DFT results

formula; symmetry; system; functional; work function Φ [eV]; experimental value
VSi2; Fddd; (001) surface; r2SCAN meta-GGA; 4.23; VSi2 (P6422): work function = 4.63 eV (photoemission in ultrahigh vacuum)
CdPd4Si3(010); Pmn2_1; -; r2SCAN meta-GGA; 4.52; -
I5SbSc4(001); C2/m; -; DFT (PBEsol); 3.55; -
Ag5InSn(010); C2/c; -; r2SCAN meta-GGA; 4.49; -
Ir4Si3As; Cmc21; (110) surface; r2SCAN meta-GGA; 5.03; -
Hf2TiC3; P-3m1; (01-12) surface; r2SCAN meta-GGA; 4.26; -
BiSc5Se4(001); Immm; -; r2SCAN meta-GGA; 3.96; -
YTa2O6; Pmc21; (210) surface; r2SCAN meta-GGA; 2.71; -